First-principles data

When Ge7 Li7 Mn7 Ni6 (R3, rhombohedral) is calculated with r²SCAN, the total magnetic moment per atom is 1.0 Bohr magnetons per atom.
When UTa4Si3 (I4/mcm) is calculated with PBE, the total magnetic moment per atom is 0.0 Bohr magnetons per atom.
When tetragonal Pb3O4 is calculated with an optimally tuned hybrid (PBE-based, with a spin-orbit correction), the offset of the lowest direct gap above the band gap, calculated with the optimally tuned hybrid is 0.05 eV.
We ran r²SCAN on Cr1 Hf1 Li1 O4 (Imma, orthorhombic) and found that its total magnetic moment per atom is 0.0 Bohr magnetons per atom.
When LaFeI5Br (P1) is calculated with r²SCAN+rVV10, the total magnetic moment per atom is 0.0 Bohr magnetons per atom.
We ran r²SCAN on Be2 Mo1 N5 Si2 (P3m1, trigonal) and found that its mass per unit volume is 4.26 g/cm³, its E_hull (compound itself excluded from the hull) is 253 meV atom⁻¹, its cohesion energy is 5.62 eV per atom and its N(E_F) is 0.11 per eV per atom.
In the lab, FeCl2 (R-3m) shows a cohesive energy of 3.47 eV per atom (heats of formation). In the lab, FeCl2 (lawrencite, R-3m) shows a density of 3.16 g/cm³ (specific gravity). We ran r²SCAN+rVV10 on 1T-FeCl2 (P-3m1) and found that its mass per unit volume is 3.33 g/cm³, its E_hull (compound itself excluded from the hull) is -125 meV atom⁻¹ and its cohesion energy is 3.66 eV per atom.
When Ag6 F9 V2 (P1, triclinic) is calculated with r²SCAN+U, the E_f is -1.9 eV per atom.
We ran r²SCAN on Cr2 O12 Sr3 W2 (P-4m2, tetragonal) and found that its maximum magnetic moment on an individual atom is 2.28 Bohr magnetons, its magnetization is 0.00 T and its energy gain of the FM state over the most stable alternative spin configuration is -53 meV per magnetic atom.
When Be3ScN3 (P63/mmc) is calculated with r²SCAN, the total magnetic moment per atom is 0.0 Bohr magnetons per atom.
We ran r²SCAN on Cd2 P2 Yb1 (P-3m1, trigonal) and found that its mass per unit volume is 7.00 g/cm³, its E_hull (compound itself excluded from the hull) is -56 meV atom⁻¹, its cohesion energy is 2.91 eV per atom and its N(E_F) is 0.02 per eV per atom.
We ran r²SCAN on Fe1 Ga2 Zr6 (P-62m, hexagonal) and found that its total magnetic moment per atom is 0.0 Bohr magnetons per atom.
We ran r²SCAN on Hf1 Ru2 Si1 (Fm-3m, cubic) and found that its mass per unit volume is 11.69 g/cm³, its E_hull (compound itself excluded from the hull) is -82 meV atom⁻¹ and its cohesion energy is 6.75 eV per atom.
We ran HSE06 on Bi1 Cs1 O8 W2 (P-3, trigonal) and found that its calculated energy gap is 5.2 eV.
When B3 Li1 O5 (Pna21, orthorhombic) (gap: HSE06, wavelength: 589, thickness: 500) is calculated with r²SCAN with independent particles and HSE06's gap, at 589 nm, the refractive index at 589 nm (for photon energies below the direct gap) is 1.66 and the refractive-index anisotropy Δn at 589 nm (when below the direct energy gap) is 0.005.
We ran PBE on Sc3 Te1 (Pm-3n, cubic) and found that its mass per unit volume is 4.70 g/cm³, its cohesion energy is 4.12 eV per atom and its N(E_F) is 1.11 per eV per atom.
When Bi1 Cs1 O6 Pb2 (C2/m, monoclinic) is calculated with r²SCAN, the volume is 22 Å³/atom.
Experimentally, B2O3 (phase not stated) has a band gap of 9.0 eV. We ran HSE06 on B2O3-II and found that its calculated energy gap is 10.6 eV.
When Li1 O1 Rb1 (P4/nmm, tetragonal) is calculated with r²SCAN, the bulk modulus K is 20 GPa.
We ran r²SCAN on Au4 Hf6 Pd3 Sn7 (R3, rhombohedral) and found that its total magnetic moment per atom is 0.0 Bohr magnetons per atom.
We ran r²SCAN+U on Cr1 F2 K1 (I4/mcm, tetragonal) and found that its E_f is -2.2 eV per atom.
We ran G0W0@r²SCAN on H4 Na2 Pt1 (I4/mmm, tetragonal) and found that its calculated minimum direct gap minus fundamental gap from G0W0, excluding exciton binding is 0.02 eV.
Experiment gives KTaO3 (Pm-3m) a formation enthalpy of -1408 kJ/mol (perovskite, powder, calorimetry). When cubic KTaO3 is calculated with r²SCAN, the E_f is -2.9 eV per atom.
We ran r²SCAN on Cu2 Mg2 Si1 Zn1 (Ama2, orthorhombic) and found that its volume is 15 Å³/atom.
When Ir1 U1 Y4 (P4/mcc, tetragonal) is calculated with PBE, the E_f is -0.1 eV per atom.
When ordered RbW1.5Mo1.5S3 (P-6, hexagonal) is calculated with r²SCAN+rVV10, the elastic shear modulus is 24 GPa and the Young's modulus is 60 GPa.
Experimentally, AgAlO2 (P63/mmc) has a volume of 11.09 Å³/atom (diffraction). When delafossite AgAlO2 (R-3m, rhombohedral) is calculated with PBEsol, at 300 K with vibrations, the PBEsol volume at room temperature including vibrational effects is 11.09 Å³/atom.
When Ag1 Pb1 Te2 Tl1 (R-3m, rhombohedral) is calculated with HSE06, the calculated energy gap is 1.0 eV.
When Cr3O8 (P-3) is calculated with r²SCAN+U (remark: the magnetic order is undecided), the maximum magnetic moment on an individual atom is 1.68 Bohr magnetons, the magnetization is 0.15 T and the energy gain of the FM state over the most stable alternative spin configuration is 0.0 meV per magnetic atom.
When Ir1 Lu1 Se3 (Pnma, orthorhombic) is calculated with r²SCAN, the bulk modulus K is 97 GPa.
When F6 Fe2 Li1 (C2, monoclinic) (start: HSE06) is calculated with spin-polarised G0W0@HSE06, the separation between the conduction band edge and the lowest unoccupied d level in G₀W₀ starting from HSE06 is 0.00 eV.
We ran r²SCAN on F4 Ga1 Rb1 (I41/a, tetragonal) and found that its volume is 18 Å³/atom.